LAK run on strontium tantalum tin oxide (Sr2TaSnO6) (#123), under 1.5 GPa finished: theoretical band-gap energy = 0.00 eV
GGA-PBE run on cadmium zinc sulfide (CdZnS2) (#115), +0.5% biaxial strain parallel to (110) finished: average volume per atom = 23.1 Å³ per atom
PET-OMAD-S (machine-learned potential) run on gallium nitride (GaN) finished: average volume per atom = 11.4 Å³ per atom [lab value: volume 11.52 Å³/atom (diffraction)]
GGA-PBEsol run on Rb2AgPO4 (#11) (remark: doubtful) finished: harmonic average of the effective mass of holes over crystal directions = 2.144 mₑ
PBE+D3 run on CuAu-ordered InGaSb2, -4.5% (110) biaxial strain, out-of-plane dimension fixed finished: ΔE vs. the undeformed cell = 46.41 meV/atom, average in-plane normal stress (+ tensile, − compressive) = -5.597 GPa
HSE06@PBE run on Li4PbSe2I2 (#123), uniaxial strain ∥ [100]: +1.2% finished: theoretical band-gap energy = 1.38 eV
DFT-LDA run on hafnium titanium silicide (HfTi3Si4) (#25) finished: electronic density of states near the Fermi level (within about 0.2 eV) = 0.554 states/eV per atom
GGA-PBEsol run on gold indium tin antimonide (Au3In5Sn3Sb) (#38), -0.75% biaxial strain parallel to (001) finished: maximum first-shell Sb–neighbour separation r_max = 3.133 Å, out-of-plane strain normal to (001) = 1.042 %
PBE+D3(BJ) run on lead cadmium sulfide (PbCdS2) (#187) finished: calculated density = 5.126 g/cm3, mean NN distance = 2.589 Å, lattice parameter a = 4.177 Å, length of lattice vector c = 16.45 Å, S-site bond length averaged over the 3 nearest neighbours = 2.589 Å
PBE+D3(BJ) run on 1T-HfS2 (P-3m1), -1% biaxial strain in the (0001) plane finished: average volume per atom = 21.2 Å³ per atom
MACE-MPA-0 (machine-learned potential) run on barium calcium chromium oxide (BaCaCr2O6) (#123), -3% biaxial strain parallel to (001) (remark: not the ground state) finished: average volume per atom = 11.7 Å³ per atom
SevenNet-l3i5 (machine-learned potential) run on Pb6SeTe5 (#164), uniaxial strain ∥ [11-20]: +1% finished: average volume per atom = 34.6 Å³ per atom
HSE run on Hf2N2O (#15), -1% biaxial strain parallel to (001) finished: theoretical minimum direct band gap = 3.283 eV
GGA-PBEsol run on Mg4Ir10CoNiB4 (#83), -3.6% biaxial strain parallel to (001) finished: lattice parameter a = 8.979 Å, length of lattice vector c = 2.970 Å, calculated density = 15.12 g/cm3, mean NN distance = 2.249 Å, d_min(Co–first shell) = 2.493 Å, maximum first-shell Co–neighbour separation r_max = 2.493 Å
PET-OMAD-S (machine-learned potential) run on platinum selenide (PtSe2), 2D sheet, under an in-plane biaxial strain of +4.8% finished: ΔE vs. the undeformed cell = 38.76 meV/atom, avg. in-plane σ2D (tension > 0) = 3.088 N/m
GGA-PBE run on InAl5P3As3 (#8) finished: theoretical band-gap energy = 1.19 eV